Within DFT-r2SCAN, Sn₂MnTe₄ in C2/m, monoclinic (up-up-down spin configuration) is found to have a net magnetization of 0.2 Bohr magnetons per atom.
V₄Mn in I4/m, tetragonal was studied in r2SCAN+rVV10, where its D(E) averaged from about 0.2 eV below to about 0.2 eV above EF equals 1.035 states/eV per atom.
Within HSE06@PBE, ordered Hg₀.₅Cd₀.₅S in R3m, rhombohedral (in the HgZnS₂ lattice) is found to have a calculated band gap of 1.3 eV.
Within rigid-ion Morse (force field), germanium oxide (GeO₂) in C2/m, monoclinic is found to have an average volume per atom of 24 Å³/atom. Measurements on GeO2 (P42/mnm) find a volume of 9.21 Å³/atom (diffraction).
Mg₂InVO₆ in R3, rhombohedral was studied in GW (G0W0@HSE06), where its calculated band gap equals 3.9 eV.
Within DFT-r2SCAN, La₃In₄Ge₂ in C2/m, monoclinic ((001) biaxial strain, ε = -1.5%) is found to have an a of 12.07 Å, a cell length b of 4.471 Å, a c of 9.189 Å, a calculated density of 6.938 g/cm^3, an average nearest-neighbour interatomic distance of 2.851 Å and a shortest In nearest-neighbour distance of 2.692 Å.
SrGaTaO₅ in C2/c, monoclinic (-0.75% axial strain in the [010] direction) was studied in DFT-HSE06, where its average volume per atom equals 14 Å³/atom.
Within DFT-r2SCAN, Hg₃HfSe₂Br₆ in P2₁/c, monoclinic ([100]–[010] shear strain: +3.38%) is found to have a total energy per atom referenced to zero strain of 1.410 meV per atom and a shear stress τ of 0.428 GPa.
Within DFT-HSE06, Ag₇Ga₂ in P3̄m1, trigonal (+2% axial strain in the [0001] direction) is found to have a D(E) averaged from about 0.2 eV below to about 0.2 eV above EF of 0.224 states/eV per atom.
Within DFT-r2SCAN, Sr₂WO₄ in I4/mmm, tetragonal ((100) biaxial strain, ε = +2%) is found to have an a of 3.922 Å, a c of 13.20 Å, a calculated density of 6.925 g/cm^3, an average nearest-neighbour interatomic distance of 2.162 Å, a shortest W nearest-neighbour distance of 1.961 Å and a maximum first-shell W–neighbour separation r_max of 2.136 Å.
Within DFT (LDA), Sc₄PtCo₂Ga in R3̄m, rhombohedral is found to have a D(E) averaged from about 0.2 eV below to about 0.2 eV above EF of 0.722 states/eV per atom and a highest spin moment of any atom of 0.000 μ_B.
PdCo2Sn4 in R-3m was studied in PET-OMat-S (machine-learned potential), where its average volume per atom equals 19 Å³/atom.
Within DFT-r2SCAN, RhSn₂ in I4/mcm, tetragonal ((001) biaxial strain, ε = +2%) (remark: doubtful) is found to have a total energy per atom referenced to zero strain of 10.33 meV per atom.
Within DFT-PBEsol, Ba2CaB2O6 in R-3m is found to have a bulk modulus K of 88 GPa.
Co₂IrNi₃Ga₂ in P4̄m2, tetragonal ((001) biaxial strain, ε = +1.5%) was studied in DFT-PBEsol, where its average volume per atom equals 12 Å³/atom.
Fe₄CoRh in F4̄3m, cubic was studied in DFT-r2SCAN, where its D(E) averaged from about 0.2 eV below to about 0.2 eV above EF equals 0.828 states/eV per atom, its spin polarization around the Fermi energy equals -68.74 %, its polycrystalline shear modulus in the Voigt-Reuss-Hill approximation equals 74.67 GPa, its polycrystalline Young's modulus (Hill) equals 196.5 GPa, its elastic modulus C11 equals 284.1 GPa and its elastic modulus C12 equals 124.6 GPa.
KZC (K₂ZnCl₄) in C2/m, monoclinic was studied in DFT-HSE06 (remark: doubtful: it includes the strain energy of another functional's geometry), where its formation energy from the elements equals -1.7 eV atom⁻¹.
C₃H₇PO₂ in P1̄, triclinic was studied in DD-PBE0, where its calculated lowest direct band-gap energy E_dir equals 7.912 eV.
C₁₄H₁₄Cl₂N₂OCd in P1̄, triclinic was studied in DFT (LDA) (remark: doubtful: it includes the strain energy of another functional's geometry), where its formation energy from the elements equals -0.3 eV atom⁻¹.
Within DFT-PBEsol, LiMnN in Pmn2₁, orthorhombic is found to have a net magnetization of 0.3 Bohr magnetons per atom.
Pb₂HgS₂Br₂ in C2/m, monoclinic was studied in rev-vdW-DF2, where its calculated lowest direct band-gap energy E_dir equals 2.125 eV.
Zr2TiPt4Si4 in Immm (-1.2% uniaxial strain along [010]) was studied in DFT-HSE06, where its calculated band gap equals 0.0 eV.
Within DFT-r2SCAN, Lu₂NO in Fd3̄m, cubic is found to have a D(E) averaged from about 0.4 eV below to about 0.4 eV above EF of 0.220 states/eV per atom and an energy per atom referenced to the R3̄m atomic arrangement of 0.413 meV per atom.
Within PET-MAD-S 1.6 (machine-learned potential), RaPtCl6 in R-3m is found to have a bulk modulus K of 23 GPa.